DFT results

Task: estimate the r2SCAN meta-GGA result for the neutral hydrogen interstitial in Zr$_{3}$Ni$_{4}$Ge$_{2}$Si$_{2}$ (space group C2/m) (33-atom supercell).
Answer: density of states within about 0.4 eV of the Fermi level 0.381 states/eV per atom

Q: What does DFT (PBEsol) give for Sc$_{3}$IrGa$_{5}$ (space group P31m)?
A: The density of states within about 0.4 eV of the Fermi level is 0.373 states/eV per atom.

Task: estimate the r2SCAN-L result for a neutral ruthenium antisite on the iridium site in WMoRu$_{4}$Ir$_{2}$ (space group Amm2) (32-atom supercell).
Answer: density of states within about 0.4 eV of the Fermi level 0.748 states/eV per atom

Q: What does optB86b-vdW give for a neutral Pt-on-Cu antisite in Nb5Pt4Cu (space group P4/mmm) (40-atom cell)?
A: The density of states within about 0.4 eV of the Fermi level is 0.734 states/eV per atom.

Q: What does mBEEF give for a neutral native sulfur interstitial in Sc$_{8}$C$_{3}$NS$_{3}$ (space group R$\bar{3}$m) (30-atom supercell)?
A: The density of states within about 0.4 eV of the Fermi level is 0.212 states/eV per atom.

Task: estimate the HSE06 hybrid DFT result for a neutral Al-on-In antisite (13-fold site) in In2Al (space group Fddd) (36-atom cell).
Answer: density of states within about 0.4 eV of the Fermi level 0.399 states/eV per atom

Q: What does HSE06 hybrid DFT give for SrLaPd$_{2}$As$_{2}$ (space group Imm2)?
A: The density of states within about 0.4 eV of the Fermi level is 0.237 states/eV per atom.

Task: estimate the BEEF-vdW result for a vanadium substitutional on chromium (site 1 of 2) in Cr$_{3}$C$_{2}$ (space group Cmcm) (substituted fraction x = 1/18).
Answer: density of states within about 0.4 eV of the Fermi level 0.787 states/eV per atom

Q: What does rev-vdW-DF2 give for W2SiN (space group P2)?
A: The density of states within about 0.4 eV of the Fermi level is 0.395 states/eV per atom.

Q: What does r2SCAN meta-GGA give for Ni substituting for Co in Fe9Co2Pt (space group P4/mmm) (1 in 4)?
A: The density of states within about 0.4 eV of the Fermi level is 0.487 states/eV per atom, the spin polarisation near the Fermi level is -46.51 %, the net spin moment of the cell is 57.14 μB and the largest spin moment on one atom is 2.943 μB.

Task: estimate the SOGGA11 result for TaNb$_{11}$ (space group P2/m).
Answer: density of states within about 0.4 eV of the Fermi level 1.438 states/eV per atom

Task: estimate the DFT (PBEsol) result for a copper substitutional on nickel (11-fold site) in Ni$_{6}$HfGe$_{4}$ (space group P$\bar{6}$m2) (substituted fraction x = 1/18).
Answer: density of states within about 0.4 eV of the Fermi level 0.494 states/eV per atom

Q: What does AM05 give for Cu2Sb-type MnAlGe?
A: The density of states within about 0.4 eV of the Fermi level is 0.615 states/eV per atom, the spin polarisation near the Fermi level is -39.03 % and the largest spin moment on one atom is 1.792 μB.
Measurements on it find an ordered moment of 1.4 μB (powder, for Mn, neutron diffraction).

Task: estimate the HSE06 hybrid DFT result for a gallium substitutional on copper in CaCu$_{2}$O$_{3}$ (space group Pmmn) (substituted fraction x = 1/16).
Answer: density of states within about 0.4 eV of the Fermi level 0.193 states/eV per atom

Q: What does HSE12 give for BaMg$_{6}$Ag$_{4}$ (space group P$\bar{6}$m2)?
A: The density of states within about 0.4 eV of the Fermi level is 0.462 states/eV per atom.

Q: What does optB88-vdW give for an antimony substitutional on magnesium in MgV$_{2}$O$_{4}$ (space group Imma) (substituted fraction x = 1/4)?
A: The density of states within about 0.4 eV of the Fermi level is 0.403 states/eV per atom, the spin polarisation near the Fermi level is 95.41 %, the net spin moment of the cell is 17 μB and the largest spin moment on one atom is 2.118 μB.